When SnGeSb₂Te₅ (R3m) ((0001) biaxial strain, ε = -2.4%) is calculated with r2SCAN+rVV10, the average volume per atom is 31.0 Å^3/atom.

When CoNiB (Fmmm) is calculated with DFT (PBEsol), the average volume per atom is 8.4 Å^3/atom.

We ran MACE-MPA-0 (machine-learned potential) on Heusler MnNi₂Sn (+1% uniaxial strain parallel to [110]) and found that its average volume per atom is 14.0 Å^3/atom. Experimentally, unstrained MnNi2Sn (Fm-3m) has a volume of 13.85 Å³/atom (diffraction).

We ran DFT (PBE) on RuCoZnSi (F4̄3m) (at a pressure of 6 GPa) and found that its average volume per atom is 12.3 Å^3/atom.

When AgCu₃Ni₂Sn₂ (Pm) ((001) biaxial strain, ε = +1%) is calculated with DFT (PBEsol), the average volume per atom is 14.1 Å^3/atom.

When SiO2 (P6322) (+1.2% biaxial strain in the (10-10) plane) is calculated with Vashishta (force field), the average volume per atom is 15.4 Å^3/atom. Experimentally, unstrained SiO2 (P3221) has a volume of 12.56 Å³/atom (diffraction).

When LiAlTaP₃ (Ama2) is calculated with PET-MAD-S 1.6 (machine-learned potential), the average volume per atom is 20.0 Å^3/atom.

We ran DFT (r2SCAN) on GaS (Fm3̄m) and found that its average volume per atom is 17.7 Å^3/atom. Measurements on GaS (P63/mmc) find a volume of 21.57 Å³/atom (diffraction).

When CdTe (-0.5% uniaxial strain parallel to [001]) is calculated with PET-OMAD-S (machine-learned potential), the average volume per atom is 34.2 Å^3/atom. Experiment gives unstrained CdTe (F-43m) a volume of 34.01 Å³/atom (diffraction).

We ran DFT (PBEsol) on CaPd₂Ge₂ (I4/mmm) ((001) biaxial strain, ε = -1.5%) and found that its average volume per atom is 18.1 Å^3/atom.

We ran MACE-MPA-0 (machine-learned potential) on TlInP₂ (P4/mmm) and found that its average volume per atom is 24.8 Å^3/atom.

We ran MACE-MPA-0+D3(BJ) (machine-learned potential) on CuBiOCl2 (Cmcm) and found that its average volume per atom is 18.4 Å^3/atom.

We ran AM05 on zinc-blende HgSe (F-43m) and found that its average volume per atom is 30.2 Å^3/atom. Experiment gives it a volume of 27.98 Å³/atom (diffraction).

We ran DFT (PBEsol) on Pb₂HfZrO₆ (P4mm) ((100) biaxial strain, ε = +2%) and found that its average volume per atom is 14.6 Å^3/atom.

We ran PET-OMat-S (machine-learned potential) on Co₃Ni₄Ge₄ (P3m1) ((112̄0) biaxial strain, ε = +1%) and found that its average volume per atom is 12.5 Å^3/atom.

When TaVO5 (P2/m) is calculated with DFT (PBEsol), the average volume per atom is 12.5 Å^3/atom. When TaVO5 (Pnma) is measured, the volume is 16.19 Å³/atom (diffraction).

When In₃As₂Sb (Imm2) is calculated with PET-OMat-S (machine-learned potential), the average volume per atom is 31.8 Å^3/atom.

When CdZn₃S₄ (Amm2) is calculated with SevenNet-l3i5 (machine-learned potential), the average volume per atom is 22.7 Å^3/atom.

When 4H-SiC (P6₃mc) ((0001) biaxial strain, ε = +2.4%) is calculated with PET-OMat-S (machine-learned potential), the average volume per atom is 11.0 Å^3/atom. In the lab, unstrained SiC (R3m) shows a volume of 10.33 Å³/atom (diffraction).

When GaB₅N₅P (P3m1) ((0001) biaxial strain, ε = +2.4%) is calculated with PET-OMat-S (machine-learned potential), the average volume per atom is 8.0 Å^3/atom.

We ran DFT (PBE) on Pt₅InAs (P4/mmm) and found that its average volume per atom is 16.8 Å^3/atom.

We ran LAK on CsSrBr₃ (Pnma) and found that its average volume per atom is 38.8 Å^3/atom.

We ran DFT (PBEsol) on spherocobaltite (CoCO₃) and found that its average volume per atom is 9.0 Å^3/atom. In experiments on it, the volume is 9.39 Å³/atom (diffraction).

We ran DFT (PBE) on SnGeSi₂O₈ (P3) and found that its average volume per atom is 18.3 Å^3/atom.

We ran rev-vdW-DF2 on WMoSe₄ (P6̄m2) and found that its average volume per atom is 20.6 Å^3/atom.

We ran PET-OMat-S (machine-learned potential) on NbWO4 (P21/c) (at 4 GPa) and found that its average volume per atom is 11.3 Å^3/atom.

We ran PET-OMAD-S (machine-learned potential) on RbLaS2 (R-3m) (+2.4% biaxial strain in the (10-10) plane) and found that its average volume per atom is 30.5 Å^3/atom. In experiments on unstrained RbLaS2 (R-3m), the volume is 30.54 Å³/atom (293 K, diffraction).

We ran DFT (LDA) on Cd2Zn3S3Se2 (R3m) and found that its average volume per atom is 22.1 Å^3/atom.

When W₂CoNi (Fm3̄m) (at a pressure of 6 GPa) is calculated with DFT (LDA), the average volume per atom is 12.5 Å^3/atom.

We ran DFT (PBEsol) on MgGeO₃ (R32) ((0001) biaxial strain, ε = +1.2%) and found that its average volume per atom is 9.9 Å^3/atom. Experimentally, unstrained MgGeO3 (C2/c) has a volume of 10.88 Å³/atom (293 K, diffraction).

When NiSbTe₄ (P2/m) ((010) biaxial strain, ε = -1.6%) is calculated with DFT (LDA), the average volume per atom is 25.5 Å^3/atom.

When Pd₃V₂Sb₄ (P6₃/mmc) is calculated with DFT (PBE), the average volume per atom is 19.7 Å^3/atom.